Computed values

- MgV2O5 in Cmcm: r²SCAN+U surface oxygen vacancy formation energy 3.55 eV
- BaMg6Ag4 in P-6m2, (11-20) surface: DFT-r2SCAN work function Φ 3.39 eV
- BaAu2As4 in Fddd: r²SCAN+rVV10 average volume per atom 24.9 A^3/atom
- HfTiC in C2/m: DFT-r2SCAN net magnetization 0.00 μB per atom
- Er2GaAl3 in R-3m, (01-12) surface: DFT-r2SCAN surface energy per unit area 1.49 J/m^2
- PbSi3 in P-4m2: r²SCAN+rVV10 density ρ 5.01 g cm⁻³, energy relative to the most stable decomposition products 295 meV atom⁻¹, cohesive energy E$_{c}$ 4.09 eV atom⁻¹, density of states at the Fermi level 0.04 per eV per atom
- Zr2GaC in P63/mmc: revTPSS net magnetization 0.00 μB per atom
- TlPrTe$_{2}$ in R-3m: r²SCAN+rVV10 (remark: 4f moments left out) net magnetization 0.00 μB per atom
- Dy$_{6}$WO$_{12}$ in R-3: DFT-r2SCAN density ρ 8.77 g cm⁻³, energy relative to the most stable decomposition products -20 meV atom⁻¹
- monoclinic indium vanadate in C2/m: DFT-PBEsol rigidity modulus 39 GPa, Young's modulus E 105 GPa
- Ba$_{18}$Sr$_{35}$MgO$_{54}$ in P1: DFT-r2SCAN calculated energy gap 3.14 eV
- (211)-oriented Gd$_{3}$Pd$_{6}$Al$_{2}$ surface in Im-3m: DFT-r2SCAN surface energy per unit area 1.49 J/m^2
- CdCN$_{2}$ (cadmium cyanamide) in R-3m: the study of doping limits (r²SCAN, against HSE06's band edges) n-type dopability limit below the conduction-band minimum (CBM) 1.03 eV, p-type Fermi-level pinning energy above the valence-band maximum 0.54 eV, minimum of the electron and hole doping limits 0.54 eV
- Sb2O5 in C2/c, no spin: DFT-r2SCAN density ρ 6.65 g cm⁻³, cohesive energy E$_{c}$ 4.17 eV atom⁻¹; vs expt.: Sb2O5 (C2/c): density 6.7 g/cm³, cohesive energy 4.2 eV per atom
- (001)-oriented Ti$_{2}$WPd surface in P4/mmm: DFT-r2SCAN r²SCAN adsorption energy of F -2.476 eV
- PbVO(P2O7) in P212121: r²SCAN+U calculated energy gap 1.77 eV
- Y2MgS4 in Pnma: an estimate of Ce³⁺'s light (PBEsol ΔSCF and a learned potential's force constants, scaled to measurement) estimated Ce³⁺ 5d→4f emission energy 2.46 eV
- La$_{4}$OsSi$_{5}$O$_{18}$ in P1: DFT-r2SCAN bulk modulus K 67 GPa
- Ir$_{2}$Al$_{3}$ in P-3m1: DFT-r2SCAN heat of formation -0.86 eV atom⁻¹
- AlCl₃ in C2/m, non-spin-polarized: DFT-r2SCAN heat of formation -1.78 eV atom⁻¹; vs expt.: AlCl3 (C2/m): formation enthalpy -705.5 kJ/mol, or -1.828 eV/atom (298 K, Kubaschewski thermochemical tables)
- (001)-oriented Y$_{2}$Ru$_{5}$Ga$_{9}$ surface in I4/mmm: the study of adsorption in the RPA (on RPBE's orbitals and structures) ΔE$_{RPA}$(top − best non-top site) for CO 0.18 eV
- (103)-oriented MnFe$_{2}$Ga$_{3}$ surface in P4/mmm: DFT-r2SCAN (remark: on (103), next to Mn) activation barrier E$_{a}$ for dissociative adsorption of CH$_{4}$(g) calculated with the r2SCAN functional 1.144 eV, DFT-r2SCAN transition-state energy for bond cleavage in CH$_{4}$ 1.14 eV, CH$_{4}$ dissociated-state energy with the fragments next to each other (r2SCAN meta-GGA) 0.29 eV
- SrRuO$_{3}$ (SRO) in Pnma: DFT-r2SCAN average volume per atom 12.1 A^3/atom; vs expt.: volume 12.08 Å³/atom (diffraction)
- Zr$_{10}$Al$_{6}$O in P-31m: DFT-r2SCAN bulk modulus K 107 GPa
- (11-21)-oriented TbRhSn surface in P-62m, slab: large: DFT-r2SCAN r²SCAN adsorption energy of H -0.55 eV
- BaPd2Zn2 in I4/mmm, (001) surface: RPBE (remark: on (001), with the saddle 2.93 eV below the gas) E$_{a}$(O$_{2}$(g) dissociative adsorption, RPBE) 0.00 eV
- YNbGe in P4/nmm: DFT-r2SCAN net magnetization 0.23 μB per atom
- AcAs$_{5}$ in P2$_{1}$/m: DFT-r2SCAN density ρ 6.47 g cm⁻³, energy relative to the most stable decomposition products 1 meV atom⁻¹, cohesive energy E$_{c}$ 3.58 eV atom⁻¹
- La2ZrO5 in Pnma: TASK calculated min. direct gap minus E$_{g}$ (TASK mGGA) 0.00 eV
- Pr$_{6}$SiP$_{4}$ in Cmcm: r²SCAN+rVV10 heat of formation -1.46 eV atom⁻¹
- ZnAlSbTe in R3m: HSE06+D3 average volume per atom 27.9 A^3/atom
- (103)-oriented MgCu$_{2}$Ge$_{2}$ surface in I4/mmm: DFT-r2SCAN work function Φ 4.65 eV